Simulation summary

We ran rVV10 on C₄H₆N₂S₃ (space group P2₁/c) and found that its volume is 12.1 Å³/atom. When C4H6N2S3 (P21/c) is measured, the volume is 12.83 Å³/atom (295 K, diffraction).
When MoO₈V₂ (space group Cmm2) is calculated with DD-r2SCANH, the calculated E_g is 2.27 eV.
When C₁₃H₁₆Ru (space group P2₁2₁2₁) is calculated with HISS, the calculated smallest valence-to-conduction band gap at the same k-point is 4.566 eV.
When As₂GeO₈Pb (space group C2/m) (on the lattice of BaGeAs2O8) is calculated with r²SCAN, the bulk elastic modulus is 60 GPa.
When Ta2B (space group I4/mcm) (+3% uniaxial strain along [100]) is calculated with HSE, the electronic density of states near the Fermi level (within about 0.2 eV) is 0.341 states/eV per atom.
When CsKP₂Zn₂ (space group P3̄m1) (on the lattice of CsKZn2As2) is calculated with GGA-PBEsol, the calculated E_g is 0.64 eV.
When Ta9Ir (space group C2/m) (-1% uniaxial strain along [010]) is calculated with GGA-PBEsol, the electronic density of states near the Fermi level (within about 0.2 eV) is 0.918 states/eV per atom, the energy relative to the unstrained structure is 1.087 meV per atom and the uniaxial stress (+ tensile, − compressive) is -1.846 GPa.
When InPt₂Y₂ (space group P4/mbm) is calculated with SevenNet-0 (machine-learned potential), the elastic constant C44 is 30.46 GPa, the Poisson's ratio (Voigt–Reuss–Hill average) is 0.383, the aggregate compressional wave velocity V_P is 3.611 km/s, the transverse sound velocity v_t of the polycrystalline aggregate is 1.570 km/s and the Debye temperature Θ_D from the average sound velocity is 187.1 K.
We ran GGA-PBEsol on Ag₃Pt₁₂Sn (space group P4/mmm) and found that its volume is 15.5 Å³/atom.
We ran r²SCAN on OsRu₃Se₄Te₄ (space group C2/m) (+0.75% uniaxial strain along [100]) and found that its volume is 21.1 Å³/atom.
When Sc5Ag4Cd (space group P4/mmm) is calculated with MACE-MPA-0 (machine-learned potential), the shear modulus (VRH average) is 33.61 GPa, the E_VRH is 86.91 GPa, the elastic constant C11 is 96.26 GPa, the elastic constant C12 is 55.52 GPa, the elastic constant C13 is 57.49 GPa and the elastic constant C33 is 95.93 GPa.
When tribromofluoromethane (space group Pnma) (at 6 GPa) is calculated with PET-MAD-S 1.6+D3(BJ) (machine-learned potential), the volume is 19.9 Å³/atom.
We ran PET-OMat-S (machine-learned potential) on Hf5MoC4N2 (space group C2/m) and found that its shear modulus (VRH average) is 175.3 GPa, its E_VRH is 426.8 GPa, its Poisson's ratio (Voigt–Reuss–Hill average) is 0.218, its aggregate compressional wave velocity V_P is 6.258 km/s, its transverse sound velocity v_t of the polycrystalline aggregate is 3.760 km/s and its Debye temperature Θ_D from the average sound velocity is 542.6 K.
When enargite-type copper selenophosphate (+1% uniaxial strain along [100]) is calculated with r²SCAN, the a-axis lattice constant is 7.751 Å, the unit cell dimension b is 6.639 Å, the c-axis lattice parameter is 6.368 Å, the mass density is 5.447 g/cm³, the average nearest-neighbor distance ⟨d_NN⟩ is 2.316 Å and the minimum first-shell distance around P is 2.260 Å. In experiments on Cu3PSe4 (enargite, orthorhombic, Pmn21), a = 7.697, b = 6.661, c = 6.381 Å (powder XRD with Rietveld refinement, on the paper's own axes).
We ran HSE06+BSE on BiCd₂O₆Sb (space group R3̄) and found that its reflectance (589 nm) is 18.27 % and its refractive index at 589 nm is 2.493.
We ran GGA-PBEsol on β-silver molybdate and found that its E_f is -1.14 eV atom⁻¹. Measurements on it find a formation enthalpy of -840.6 kJ/mol, or -1.245 eV/atom (298.15 K).
When Se₂Te₆TiZr₃ (space group P2/m) is calculated with TM (remark: doubtful: the average over energy may be far from the value at the Fermi level itself, and can even change the other way), the electronic density of states near the Fermi level (within about 0.4 eV) is 0.342 states/eV per atom.
When ScGa2AlN4 (space group Pm) (at 4 GPa) is calculated with PBE0, the calculated E_g is 4.88 eV.
When BaN₂Zr (space group P4/nmm) (+3% uniaxial strain along [001]) is calculated with HSE, the calculated E_g is 2.19 eV. Experimentally, unstrained BaN2Zr (P4/nmm) has a band gap of 1.97 eV (polycrystal, optical absorption edge).
We ran GGA-PBEsol on TiV3Mn4 (space group Pmmm) and found that its volume is 11.7 Å³/atom.
When IrRh3Al12 (space group Imm2) (+3.6% shear strain between [100] and [001]) is calculated with r²SCAN, the average nearest-neighbor distance ⟨d_NN⟩ is 2.495 Å, the minimum first-shell distance around Rh is 2.435 Å and the longest Rh–neighbour distance in the first coordination sphere is 2.870 Å.
When GeO₃Ti (space group P4mm) (at 16 GPa) is calculated with HSEsol, the calculated E_g is 2.48 eV.
When CdCoFe (space group P3m1) (on the lattice of FeCoIn) is calculated with GGA-PBEsol, the electronic density of states near the Fermi level (within about 0.2 eV) is 1.104 states/eV per atom, the near-E_F spin polarization is -65.12 % and the maximum site-projected spin moment is 2.652 Bohr magnetons.
We ran r²SCAN on Ag2ZnSiS4 (space group Pc) and found that its volume is 20.8 Å³/atom.